First-principles data

orthorhombic CrRu₂ZnGa (Pmmn), (2+2) SL
functional: MACE-MPA-0 (machine-learned potential)
formation enthalpy: -0.06 eV per atom

Pd6CuAuIn2 (C2), 1 + 1 superlattice
functional: MACE-MPA-0 (machine-learned potential)
formation enthalpy: -0.35 eV per atom

orthorhombic Ni₂CuAl₃ (Cmmm)
functional: SevenNet-0 (machine-learned potential)
formation enthalpy: -0.53 eV per atom

FeNiGe2 (P6/mmm), 1 + 1 superlattice
functional: optB86b-vdW
remark: doubtful: it includes the strain energy of another functional's geometry
formation enthalpy: -0.18 eV per atom

rhombohedral AuIn₄Sb (R3̄m)
functional: PET-OMat-S (machine-learned potential)
formation enthalpy: -0.11 eV per atom

trigonal Ag₂AuIn (P3m1)
functional: DFT (LDA)
formation enthalpy: -0.01 eV per atom

hexagonal Zr₂Mn₂GaGeC₂ (P6̄m2), (1+1) SL
functional: DFT (r2SCAN)
remark: doubtful
formation enthalpy: -0.39 eV per atom

monoclinic Pb₂Mg₂Sn₂Te₃Se₃ (Pm), (1+1) SL
functional: rMS-RPBEl
remark: doubtful: it includes the strain energy of another functional's geometry
formation enthalpy: -0.53 eV per atom

orthorhombic CuAgAs₂S₂ (Pmc2₁), (1+1) SL
functional: hybrid DFT (HSE06)
remark: doubtful: it includes the strain energy of another functional's geometry
formation enthalpy: -0.18 eV per atom

tetragonal Cr₈InGa (P4/m), (1+1) SL
functional: DFT (LDA)
remark: not the ground state; doubtful
formation enthalpy: 0.12 eV per atom

tetragonal SrAlBi₂ (P4/mmm)
functional: r2SCAN+D4
formation enthalpy: -0.29 eV per atom

tetragonal CoNi₃Ge₂ (P4mm)
functional: DFT (LDA)
remark: doubtful: it includes the strain energy of another functional's geometry
formation enthalpy: -0.22 eV per atom

tetragonal Fe₆SiGe (P4̄m2), (2+2) SL
functional: DFT (LDA)
formation enthalpy: -0.22 eV per atom

inverse Heusler Mn₂CoSi (F4̄3m)
functional: DFT (r2SCAN)
remark: doubtful: it includes the strain energy of another functional's geometry
formation enthalpy: -0.32 eV per atom

CuAu-ordered CuInS2 (P-4m2)
functional: DFT (LDA)
formation enthalpy: -0.63 eV per atom
measured: CuInS2 (I-42d): formation enthalpy -222 kJ/mol (give or take 0.034, from 902 to 1,110 K, by Knudsen-cell mass spectrometry)

Ti2Pt2CuPdAu2 (P-4m2), 1 + 1 superlattice
functional: OFR2
remark: doubtful: it includes the strain energy of another functional's geometry
formation enthalpy: -0.57 eV per atom